| crystal | symmetry | functional | remark | mean atomic volume [A^3/atom] | observed |
|---|---|---|---|---|---|
| Rb2TeI6 | Fm-3m | revPBE+D3 | - | 43.4 | - |
| O3-VLiO2 | - | MS2 | - | 8.8 | - |
| CdI2-type TiCl2 | - | r2SCAN+D4 | - | 22.2 | - |
| corundum (Al2O3) | - | optB86b-vdW | - | 8.7 | volume 8.47 Å³/atom (300 K, diffraction) |
| B20 FeGe | P213 | BLYP | - | 13.6 | volume 12.89 Å³/atom (diffraction) |
| PbBrF | P4/nmm | AM05 | - | 22.5 | volume 22.10 Å³/atom (diffraction) |
| sulvanite NbCu3S4 | P-43m | r2SCAN meta-GGA | - | 20.6 | volume 20.80 Å³/atom (294 K, diffraction) |
| In2Na2GeSe6 | Cc | vdW-DF-cx | - | 28.6 | volume 28.33 Å³/atom (293 K, diffraction) |
| gray As | R-3m | optB88-vdW | - | 23.0 | volume 21.33 Å³/atom (78 K, diffraction) |
| half-Heusler BiPdGd | - | GGA-PBEsol | - | 24.7 | - |
| wurtzite ZnO | - | r2SCAN0 | - | 11.7 | volume 11.90 Å³/atom (293 K, diffraction) |
| monoclinic GeP | - | OFR2 | - | 21.4 | volume 20.75 Å³/atom (90 K, diffraction) |
| pyrochlore Ti2Yb2O7 | - | r2SCAN+D4 | - | 11.3 | volume 11.48 Å³/atom (293 K, diffraction) |
| Ti10SrBa9O30 | P4 | HSE06+D3 | - | 12.3 | - |
| rutile SnO2 | P4_2/mnm | HSE06 hybrid DFT | - | 12.0 | volume 11.91 Å³/atom (diffraction) |
| wurtzite GaN | P6_3mc | OFR2 | - | 11.5 | volume 11.52 Å³/atom (diffraction) |
| Tl3AsS4 | Pnma | DFT-LDA | - | 25.0 | volume 27.39 Å³/atom (diffraction) |
| monoclinic Ni3Ta | - | r2SCAN+D4 | - | 11.9 | Ni3Ta (Pmmn): volume 12.34 Å³/atom (diffraction) |
| Mg10Si3O18H4 | Pnn2 | LAK | - | 8.9 | volume 8.94 Å³/atom (diffraction) |
| CoP2 | P2_1/c | DFT-LDA | - | 12.4 | - |
| chalcopyrite ZnSiAs2 | - | r2SCAN meta-GGA | - | 21.5 | - |
| B2 AuTm | - | GGA-PBE | - | 22.4 | volume 21.73 Å³/atom (diffraction) |
| euclase (BeAlSiO5H) | - | revPBE+D3 | - | 8.7 | volume 8.67 Å³/atom (diffraction) |
| V4O7 | P-1 | GGA-PBEsol | - | 9.8 | volume 10.04 Å³/atom (diffraction) |
| Fe2BaSe3 | Pnma | vdW-DF3-opt2 | - | 23.1 | volume 24.50 Å³/atom (5 K, diffraction) |
| ZnBi2B2O7 | Pba2 | optB86b-vdW | - | 12.2 | volume 12.13 Å³/atom (293 K, diffraction) |
| cubic antiperovskite Ni3MgC | - | PBE0 | - | 10.8 | - |
| TaGa3Ca3Si2O14 | P321 | revPBE+D3 | - | 12.5 | volume 12.34 Å³/atom (293 K, diffraction) |
| W3Eu2O12 | C2/c | B3LYP | - | 14.6 | volume 13.89 Å³/atom (diffraction) |
| Ba3Bi2TeO9 | P-3c1 | GGA-PBEsol | - | 16.3 | volume 16.41 Å³/atom (diffraction) |
| Cs2Hg3S4 | Ibam | MS2 | - | 29.9 | volume 29.19 Å³/atom (293 K, diffraction) |
| chalcopyrite FeCuS2 | - | r2SCAN+D3 | D3 may have made this false | 17.7 | volume 18.22 Å³/atom (diffraction) |